Calculated properties

According to HSE06, KGe in I41/acd has a computed smallest direct gap of 1.74 eV.
According to r²SCAN+rVV10, MgO₈Zn₇ in P3m1 has a crystallographic density Dx of 5.39 g/cm^3, an energy relative to competing phases of 15 meV per atom and an atomisation energy per atom of 4.07 eV atom⁻¹.
According to r2SCAN, the (110) surface of SnO(SO4) in C2/c has an ionization potential (IP) of 9.27 eV.
At the Boltzmann equation in the hybrid HSE06 level, BaMg₂O₈P₂ in R-3 (temperature: 300) shows a direction-averaged lattice thermal conductivity κ_lat at 300 K from the HSE06 phonon BTE of 3.50 W/m-K, a lattice thermal conductivity along the least conductive direction at 300 K (BTE, HSE06) of 1.74 W/m-K, a max-to-min anisotropy ratio of the phonon thermal conductivity at 300 K from HSE06 BTE calculations of 2.52, an average phonon linewidth as a percentage of frequency at 300 K from a BTE calculation at the HSE06 level of 2.21 % and a relative coherence contribution to the lattice thermal conductivity at 300 K (BTE, HSE06) of 9.59 %.
According to r2SCAN, CTaV₂ in Cmcm has an electrical resistivity at 300 K of 14.3 μΩ cm.
According to HSE06+D3, C₆H₅ON₂Cl in P2₁/c has an average volume per atom of 10.9 Å³/atom. In the lab, it shows a volume of 11.26 Å³/atom (293 K, diffraction).
According to a photodiode's simulation (drift-diffusion, with HSE06's gap and carriers and r²SCAN+rVV10's spectrum), Al₄C₄Si in P6₃mc (remark: for evenly absorbed light, since the calculation absorbs none) has a PD bandwidth of 10.92 GHz and a saturation photocurrent density of 4826.7 A/cm².
At the r2SCAN level, B₄Mn₃Mo in Pmm2 shows a crystallographic density Dx of 7.01 g/cm^3, an energy relative to competing phases of 18 meV per atom, an atomisation energy per atom of 5.48 eV atom⁻¹ and a total DOS at the Fermi energy of 0.28 per eV per atom.
According to r2SCAN, the (001) surface of PrInO3 in Pnma has a surface energy σ of 1.33 J/m2.
According to r2SCAN, AlCo₂V(110) in Fm-3m has a work function Φ of 4.78 eV.
According to r2SCAN, Cu2ZnSiTe2S2 in P1 has a formation energy from the elements of -0.41 eV atom⁻¹.
According to r²SCAN+rVV10, the (010) surface of Sb2S3 in P21/c has a surface energy σ of 0.19 J/m2.